Simulation summary

In experiments on NaH (Fm-3m), the volume is 14.53 Å³/atom (diffraction).
Task: estimate the DFT-r2SCAN result for rock salt NaH.
Answer: average volume per atom 13.8 Å^3/atom

Task: estimate the r²SCAN+rVV10 result for EuHfF7 (No. 4).
Answer: average volume per atom 15.6 Å^3/atom

Q: What does DFT-r2SCAN give for Y2MnIr3 (No. 194)?
A: The average volume per atom is 17.8 Å^3/atom.

Q: What does DFT-r2SCAN give for MnCo8 (No. 139)?
A: The average volume per atom is 11.2 Å^3/atom.

Task: estimate the r²SCAN+rVV10 result for ScSbS3 (No. 62).
Answer: average volume per atom 23.0 Å^3/atom

Task: estimate the DFT-r2SCAN result for V3Cr2 (No. 139).
Answer: average volume per atom 12.6 Å^3/atom

Q: What does r²SCAN+U give for ZnNi4O8 (R-3m)?
A: The average volume per atom is 10.5 Å^3/atom.

Q: What does r²SCAN+U give for Li3Cr2(PO4)2F2 (No. 2)?
A: The average volume per atom is 10.6 Å^3/atom.

Task: estimate the r²SCAN+rVV10 result for CsLaTe2 (No. 166).
Answer: average volume per atom 42.9 Å^3/atom

Q: What does DFT-r2SCAN give for orthorhombic Sr2SiO4?
A: The average volume per atom is 13.9 Å^3/atom.

Q: What does DFT-r2SCAN give for KGe2N3 (Cmc21)?
A: The average volume per atom is 13.1 Å^3/atom.

Q: What does r²SCAN+rVV10 give for MgZn4S5 (No. 156)?
A: The average volume per atom is 20.0 Å^3/atom.